DFT results

rock-salt YbS (Fm-3m) by B3LYP => theoretical least direct gap 1.76 eV
KAl₃S₂O₁₄H₆ (R3̄m, rhombohedral) by SCAN, Reuss's bound, as under hydrostatic pressure => bulk modulus 62 GPa
rutile SnO₂ by B3LYP => elastic constant C33 426 GPa, elastic constant C44 96.2 GPa, elastic constant C66 194 GPa [experiment: C33 449 GPa (single crystal, ultrasonic pulse superposition), C44 103.1 GPa (cassiterite (rutile structure), 298 K), C66 207.4 GPa (single crystal)]
Nb₃Br₈ (R3̄m, rhombohedral) by r2SCAN0 => energy of formation -1.23 eV per atom
AlB2-type MnB₂ by PBE (remark: in its own antiferromagnetic order) => net moment 0.00 μB per atom [experiment: saturation moment per atom 0.19 μB (per Mn atom, corrected for Mn3B4 impurity)]
β-UO3 (P21) by PET-OMATPES (a learned potential that was trained on r2SCAN), at its own relaxed structure and not DFT's (remark: in space group P2_1/m) => volume 15.3 Å³ per atom [experiment: UO3 (Pm-3m): volume 18.06 Å³/atom (diffraction)]
cubic Laves phase Rh₂Gd by HSE06 => spin moment of Gd 7.12 μB
Pb₂NbO₈Se₂Cl (P2₁, monoclinic), structure relaxed at the r²SCAN level by CAM-B3LYP => theoretical least direct gap 6.80 eV
TlCl (Pm3̄m, cubic) by LDA => energy of formation -1.05 eV per atom [experiment: formation enthalpy -49.37 kcal/mol (298 K)]
thorianite (ThO₂) by LDA => energy of formation -4.26 eV per atom [experiment: formation enthalpy -1227 kJ/mol (298.15 K, quoted from Huber et al.)]
InZr₂C MAX phase (P6₃/mmc, hexagonal) by PBE+D3 => volume 18.0 Å³ per atom
SnZrS₃ (Pnma, orthorhombic) by r2SCAN+D3 => energy of formation -1.30 eV per atom
NaNO2 (Imm2) by MS2 => isotropic shear modulus 13.0 GPa, isotropic Young's modulus 34.0 GPa, isotropic Poisson's ratio 0.307, elastic constant C11 35.1 GPa, elastic constant C12 22.8 GPa, elastic constant C13 12.6 GPa
Ti₂Na₂As₂O (I4/mmm, tetragonal) by PBEsol => longitudinal speed of sound 5.36 km/s, transverse speed of sound 3.07 km/s, Debye temperature 381 K
CeRhIn5 (P4/mmm) by r2SCAN+rVV10 => cohesive energy 3.91 eV per atom
Ga₂BaGe₂O₈ (P2₁/c, monoclinic) by B3LYP => theoretical least direct gap 5.43 eV
CaB₆ (Pm3̄m, cubic) by SCAN => volume 10.0 Å³ per atom [experiment: volume 10.17 Å³/atom (diffraction)]
rock-salt VN by revTPSS => isotropic shear modulus 153 GPa, isotropic Young's modulus 391 GPa, isotropic Poisson's ratio 0.278, elastic constant C11 588 GPa, elastic constant C12 146 GPa, elastic constant C13 146 GPa [experiment: shear modulus 159 GPa (isotropic average), Young's modulus 380 GPa (cubic, 298 K); VN (Fm-3m): Poisson's ratio 0.256 (film, VRH average of measured elastic constants), C11 533 GPa (film, line-focus acoustic microscopy), C12 135 GPa (film, line-focus acoustic microscopy)]
chalcopyrite SnZnSb₂ by RPBE => energy of formation -0.09 eV per atom
antifluorite K₂S by rev-vdW-DF2 => volume 33.4 Å³ per atom [experiment: volume 33.65 Å³/atom (diffraction)]
SrNa₂GeS₄ (R3c, rhombohedral), structure relaxed at the r²SCAN level by r2SCAN0 => theoretical band gap 4.80 eV [experiment: band gap 3.8 eV (powder, optical absorption edge)]
NiLuC₂ (Amm2, orthorhombic) by BEEF-vdW => longitudinal speed of sound 5.57 km/s, transverse speed of sound 3.23 km/s, Debye temperature 465 K [experiment: NiLuC2 (monoclinic CDW superstructure, Cm): Debye temperature 500 K (single crystal, calorimetric, low temperature specific heat)]
CoHoO₃ (Pnma, orthorhombic) by r2SCAN+D4 => volume 10.0 Å³ per atom [experiment: volume 10.27 Å³/atom (diffraction)]
B33 PdZr by optB88-vdW => lattice constant a 3.391 Å, lattice constant b 10.390 Å, lattice constant c 4.350 Å
rock-salt RbH by HSE06+D3 => energy of formation -0.28 eV per atom [experiment: formation enthalpy -54 kJ/mol]
GaTiCo₂ (Fm3̄m, cubic) by r2SCAN+rVV10 => spin moment of Co 1.15 μB
portlandite (CaO₂H₂) by RPBE (remark: without LO-TO splitting) => top optical phonon 3748 cm⁻¹ [experiment: highest zone-centre phonon 3645 cm⁻¹ (brucite type, powder, infrared spectroscopy)]
wurtzite MgTe by BLYP => volume 35.7 Å³ per atom [experiment: volume 32.42 Å³/atom (diffraction)]
beta-SrCN₂, structure relaxed at the r²SCAN level by DD-r2SCANH with spin-orbit coupling => theoretical band gap 5.78 eV
half-Heusler SnNiZr by PBE0 => elastic constant C33 262 GPa, elastic constant C44 77.5 GPa, elastic constant C66 77.5 GPa
cubic Mg₂Si by BEEF-vdW => energy of formation -0.13 eV per atom [experiment: formation enthalpy -63.59 kJ/mol, or -0.2197 eV/atom (cubic)]
cubic CaZrO3 (Pm-3m) by PBEsol => energy of formation -3.19 eV per atom [experiment: CaZrO3 (Pnma): formation enthalpy -1776 kJ/mol (powder, 298.15 K, hydrofluoric acid solution calorimetry)]